Compound & Symmetry & Method & Result & measured \\
\hline
C14 NbMn2 & - & BEEF-vdW & unit cell dimension a 4.845 Å; unit-cell edge length c 7.964 Å & a = 4.89, c = 7.997 Å (C14 Laves, MgZn2-type, 300 K, single crystal XRD) \\
beta-FeB & Pnma, #62 & AM05 & formation energy per atom -0.5 eV per atom & formation enthalpy = -71.2 kJ/mol (orthorhombic) \\
K3Ta2AsS11 & Cc & SCAN & formation energy per atom -1.0 eV per atom & - \\
tetragonal BaMoO4 & - & B3LYP & calculated direct band gap 5.93 eV & optical gap = 4.3 eV (scheelite, powder, solid-state synthesis at 900 C, crystallite size 154 nm, UV-Vis absorption) \\
tetragonal NdB4 & P4/mbm, #127 & revTPSS & unit cell dimension a 7.199 Å; unit-cell edge length c 4.092 Å & a = 7.217, c = 4.102 Å (tetragonal) \\
Rh & - & HSEsol & elastic stiffness c33 515 GPa; elastic stiffness c44 225 GPa; elastic stiffness c66 225 GPa & C44 = 184 GPa (fcc, 300 K) \\
TbB2 & P6/mmm & rev-vdW-DF2 & unit cell dimension a 3.290 Å; unit-cell edge length c 3.892 Å & a = 3.28, c = 3.86 Å (hexagonal) \\
Ru3Sn7 & Im-3m & revPBE & unit cell dimension a 9.521 Å & a = 9.35 Å (D8f) \\
Ta4AlC3 MAX phase & - & HSE06, corrected for spin-orbit coupling & formation energy per atom -0.6 eV per atom & - \\
cubic TiFe & Pm-3m, #221 & vdW-DF2 & compression modulus 174 GPa & - \\
monoclinic NaSb & P21/c, #14 & BEEF-vdW & cell volume per atom 31 Å3/atom & volume = 29.80 Å³/atom (diffraction) \\
CaFe4Sb12 & Im-3 & vdW-DF2 & speed of sound for longitudinal waves 3.91 km s⁻¹; transverse sound velocity 2.36 km s⁻¹; Debye temperature θD 261 K & - \\